DFT results

We ran DFT (PBE) on In2AlPSb2 (space group C2/m) (at 6 GPa) and found that its lattice parameter along the a axis is 5.984 Å, its lattice parameter b is 5.672 Å, its c-axis length is 16.50 Å, its D_calc is 6.303 g/cm^3, its mean nearest-neighbour distance is 2.625 Å and its minimum first-shell coordination distance d_min of In is 2.691 Å.
When Si2CGe (space group P-6m2) (3 GPa) is calculated with GFN1-xTB (tight binding), the volume is 22.1 Å3/atom.
We ran rSCAN on LaNbO4 (lanthanum niobium oxide) (space group P-4m2) (remark: doubtful) and found that its m_e* is 0.71 mₑ.
We ran DFT (PBEsol) on Ti2NbVN4 (titanium niobium vanadium nitride) (space group Pmmm) ((001)-plane biaxial strain: -3%) and found that its computed VBM–CBM gap is 0.00 eV.
When PdAu3Ag intermetallic (space group P3m1) (fixed PdAu3In cell) is calculated with DFT (r2SCAN), the electronic density of states near the Fermi level (within about 0.2 eV) is 0.310 states/eV per atom.
When LaMg2 intermetallic (space group Fd-3m) (fixed LaAl2 cell) is calculated with DFT (PBE), the electronic density of states near the Fermi level (within about 0.2 eV) is 0.675 states/eV per atom.
We ran DFT (PBE) on Sr2MnCoO6 (strontium manganese cobalt oxide) (space group P4/mmm) (+5.4% [100]/[001] shear strain) and found that its electronic density of states near the Fermi level (within about 0.2 eV) is 0.607 states/eV per atom, its spin polarization P close to the Fermi level is 2.55 %, its highest spin magnetic moment among all atomic sites is 2.545 μ_B, its ΔE vs. the undeformed cell is 10.26 meV atom⁻¹ and its shear stress component is 5.372 GPa.
When K2HF (space group P4/mmm) ((110)-plane biaxial strain: +3%) is calculated with WC, the m_e* is 0.74 mₑ.
When CoCuAl intermetallic (space group Pm) (2.5 GPa) is calculated with DFT (PBE), the lattice parameter along the a axis is 4.732 Å, the lattice parameter b is 4.877 Å, the c-axis length is 6.387 Å, the D_calc is 6.806 g/cm^3 and the mean nearest-neighbour distance is 2.387 Å.
When rutile HfO2 (space group P42/mnm) is calculated with revPBE (remark: doubtful: it includes the strain energy of another functional's geometry), the E − E(P21/c) is 7.90 meV atom⁻¹.
When Ga2AlP2As (space group P3m1) (ε_[1-100] = +1%, uniaxial) is calculated with DFT (PBE), the ΔE vs. the undeformed cell is 0.760 meV atom⁻¹ and the uniaxial stress (tension positive) is 1.158 GPa.
When Na3Y3Se5S (space group Cm) (2 GPa) is calculated with PBE0@PBE, the computed smallest direct gap is 4.017 eV.
In experiments on Mn3SnC (Pm-3m), the saturation moment per atom is 0.234 μB (cubic antiperovskite, powder, 5 K, SQUID magnetization). When Mn3SnC (space group Pm-3m) is calculated with DFT (r2SCAN), the net magnetic moment μ is 1.65 μB/atom.
When SnReS2Se2 (space group P3m1) is calculated with PBE+D3(BJ), the enthalpy of formation is -0.15 eV/atom.
We ran SCAN on ordered PdGe0.5Si0.5 (space group P4/mmm) and found that its electronic density of states near the Fermi level (within about 0.2 eV) is 0.446 states/eV per atom and its average Fermi velocity is 7.051 10⁵ m/s.
When BaAg2SnS4 (barium silver tin sulfide) (space group I222) is calculated with DFT (r2SCAN), the d_max from S to its first coordination shell is 2.460 Å.
We ran DFT (PBEsol) on ScBiO2S (space group I4mm) (fixed ScBiO2Se cell) and found that its frequency of the lowest Γ-point optical mode (negative values denote imaginary frequencies) is -67.41 cm⁻¹.
As measured, unstrained AlCu (body-centered orthorhombic) has a band gap of 0 eV (metallic, no gap). We ran DFT (PBEsol) on AlCu intermetallic (space group P4/mmm) (under biaxial strain of +2.25% in the (001) plane, other dimensions fixed) and found that its computed VBM–CBM gap is 0.00 eV.
We ran DFT (PBEsol) on ordered Ga0.5Al0.5As (space group P4/mmm) and found that its K_0 is 86 GPa.
When unstrained Si (4-layer polytype, P63/mmc) is measured, the highest zone-centre phonon is 516 cm⁻¹ (powder, Raman at room temperature). When hexagonal diamond Si ((0001)-plane biaxial strain: +3.6%) is calculated with spline MEAM (force field) (remark: without LO-TO splitting), the highest phonon wavenumber at q = 0 (without LO–TO splitting) is 482 cm⁻¹.
When Hf2N2Se (space group P-3m1) (fixed Hf2N2S cell) is calculated with TPSS, the hole effective mass (harmonic mean over directions) is 0.386 mₑ.
When ScSb3Se3Te3 (space group Cm) (2 GPa) is calculated with DFT (PBE), the d_max from Sb to its first coordination shell is 3.547 Å and the change in cell volume is -13.47 %.
We ran PET-OMAD-S (machine-learned potential) on InLiO (space group P4/mmm) (+1.5% biaxial strain in the (110) plane) and found that its volume is 13.4 Å3/atom.
When ZrOS (space group F-43m) is calculated with SCAN, the m_e* is 0.53 mₑ.